Computed values

- TlNbOF$_{4}$ (C2, monoclinic): GW (G0W0 from r2SCAN) theoretical widest band gap in the vicinity of the Fermi level 7.150 eV, theoretical electronic gap between occupied and empty levels 7.150 eV
- ZnCr$_{2}$GeO$_{6}$ (R3, rhombohedral), tin atom occupying a germanium lattice site (SnGe), 1 in 4: HSE12s theoretical widest band gap in the vicinity of the Fermi level 5.207 eV, theoretical electronic gap between occupied and empty levels 5.207 eV, M$_{tot}$ per cell 24 μ_B, largest local magnetic moment (spin contribution) 2.660 μ_B
- thallium(I) metaphosphate (P2$_{1}$/c, monoclinic), neutral oxygen-site vacancy (VO) (site 3 of 3), 40-atom cell: DFT (LDA) theoretical widest band gap in the vicinity of the Fermi level 3.531 eV, theoretical electronic gap between occupied and empty levels 3.531 eV
- Mn$_{2}$GeI$_{6}$, neutral manganese on the germanium site (MnGe) in a sheet, 36-atom cell: DFT-r2SCAN (remark: not the ground state) theoretical widest band gap in the vicinity of the Fermi level 2.483 eV, theoretical electronic gap between occupied and empty levels 2.483 eV
- MgCd$_{2}$Zn$_{3}$S$_{6}$ (Cm, monoclinic): DD-RSH-CAM theoretical widest band gap in the vicinity of the Fermi level 3.619 eV, theoretical electronic gap between occupied and empty levels 3.619 eV
- ordered CdS$_{0.375}$Se$_{0.375}$Te$_{0.25}$ (Pm, monoclinic): DFT-HSE06 theoretical widest band gap in the vicinity of the Fermi level 1.285 eV, theoretical electronic gap between occupied and empty levels 1.285 eV
- KH8N3 (C2221): DD-RSH-CAM theoretical widest band gap in the vicinity of the Fermi level 6.216 eV, theoretical electronic gap between occupied and empty levels 6.216 eV
- CdHgZnTe3 (P3m1), In substituting for Zn (site 2 of 2), 1 in 8: DFT-HSE06 theoretical widest band gap in the vicinity of the Fermi level 0.590 eV, theoretical electronic gap between occupied and empty levels 0.000 eV
- ferrous pseudobrookite (FeTi$_{2}$O$_{5}$), neutral oxygen-site vacancy (VO) (next to 2 Fe and 2 Ti), 48-atom cell: r2SCAN+rVV10 theoretical widest band gap in the vicinity of the Fermi level 0.707 eV, theoretical electronic gap between occupied and empty levels 0.121 eV
- Cs2NbSeCl5 (I4mm), Br substituting for Se, 1 in 4: DFT-PBEsol theoretical widest band gap in the vicinity of the Fermi level 1.536 eV, theoretical electronic gap between occupied and empty levels 0.000 eV
- ordered Sn$_{0.5}$GeSi$_{1.5}$N$_{4}$ (R3m, rhombohedral), neutral germanium on the silicon site (GeSi), 28-atom cell: DFT-PBEsol theoretical widest band gap in the vicinity of the Fermi level 2.420 eV, theoretical electronic gap between occupied and empty levels 2.420 eV
- Ga$_{2}$AlSb$_{3}$ (Cc, monoclinic), phosphorus atom occupying an antimony lattice site (PSb) (site 1 of 3), 16.7% P: BEEF-vdW theoretical widest band gap in the vicinity of the Fermi level 0.348 eV, theoretical electronic gap between occupied and empty levels 0.348 eV
- ordered In$_{0.125}$Al$_{0.875}$N (Cm, monoclinic): r2SCAN+rVV10 theoretical widest band gap in the vicinity of the Fermi level 3.738 eV, theoretical electronic gap between occupied and empty levels 3.738 eV
- Sn2ZnO3 (Pmmn), neutral O vacancy (next to 2 Sn and 2 Zn), 24-atom cell: DD-r2SCANH theoretical widest band gap in the vicinity of the Fermi level 1.206 eV, theoretical electronic gap between occupied and empty levels 1.206 eV
- SbAs$_{3}$Te$_{6}$ (P2$_{1}$/m, monoclinic), sulfur atom occupying an antimony lattice site (SSb), 1 in 4: HLE16 theoretical widest band gap in the vicinity of the Fermi level 0.571 eV, theoretical electronic gap between occupied and empty levels 0.000 eV
- ordered HfS$_{1.5}$Se$_{0.5}$ (P3m1, trigonal), bismuth atom occupying a hafnium lattice site (BiHf) (site 4 of 4), 1 in 12: rVV10 theoretical widest band gap in the vicinity of the Fermi level 0.574 eV, theoretical electronic gap between occupied and empty levels 0.000 eV
- ordered Cs$_{2}$Cd$_{0.5}$Zn$_{0.5}$Pb (C2/m, monoclinic), neutral cadmium-site vacancy (VCd), 32-atom cell: HISS (remark: doubtful) theoretical widest band gap in the vicinity of the Fermi level 0.278 eV, theoretical electronic gap between occupied and empty levels 0.278 eV
- potassium tetrafluoromanganate(III) (P2$_{1}$/c, monoclinic), neutral oxygen at an interstitial site (O$_\text{i}$), 24-atom cell: DFT-HSE06 theoretical widest band gap in the vicinity of the Fermi level 3.532 eV, theoretical electronic gap between occupied and empty levels 3.532 eV, M$_{tot}$ per cell 16 μ_B, largest local magnetic moment (spin contribution) 3.786 μ_B
- 2H-tungsten(IV) telluride (P6$_{3}$/mmc, hexagonal), titanium atom occupying a tungsten lattice site (TiW), 5.56% Ti: DFT-HSE06 theoretical widest band gap in the vicinity of the Fermi level 0.746 eV, largest local magnetic moment (spin contribution) 0.253 μ_B [observed: WTe2 (1T' monolayer, Pmn21): band gap = 0.06 eV (monolayer, film, ARPES)]
- wurtzite-derived Mg$_{2}$PN$_{3}$, antimony atom occupying a phosphorus lattice site (SbP), 1 in 12: DFT-HSE06 (remark: doubtful: the cell isn't fully relaxed) theoretical widest band gap in the vicinity of the Fermi level 4.568 eV, theoretical electronic gap between occupied and empty levels 4.568 eV [observed: undoped Mg2PN3 (Cmc21): band gap = 5.3 eV (powder, N K-edge X-ray emission and absorption spectroscopy)]
- MgZn6Te7 (R3m), neutral Te vacancy (site 3 of 7), 42-atom cell: DFT-HSE06 theoretical widest band gap in the vicinity of the Fermi level 1.723 eV, theoretical electronic gap between occupied and empty levels 1.723 eV
- stibnite Sb2S3 (Pnma), Pd substituting for Sb (3-fold site), 1 in 16: r2SCAN+rVV10 (remark: doubtful: the moment doesn't fit the electron count, so bands are partly filled on this k-mesh) theoretical widest band gap in the vicinity of the Fermi level 0.871 eV, theoretical electronic gap between occupied and empty levels 0.000 eV [observed: undoped Sb2S3 (Pnma): band gap = 1.68 eV]
- cubic monocalcium silicate perovskite (Pm-3m, cubic), barium atom occupying a calcium lattice site (BaCa), 1 in 8: QSGW theoretical widest band gap in the vicinity of the Fermi level 7.201 eV, theoretical electronic gap between occupied and empty levels 7.201 eV
- Sn$_{2}$As$_{2}$Te$_{5}$ (P-3m1, trigonal), sulfur atom occupying a tellurium lattice site (STe) (next to 3 As), 1 in 20: vdW-DF3-opt1 theoretical widest band gap in the vicinity of the Fermi level 0.283 eV, theoretical electronic gap between occupied and empty levels 0.283 eV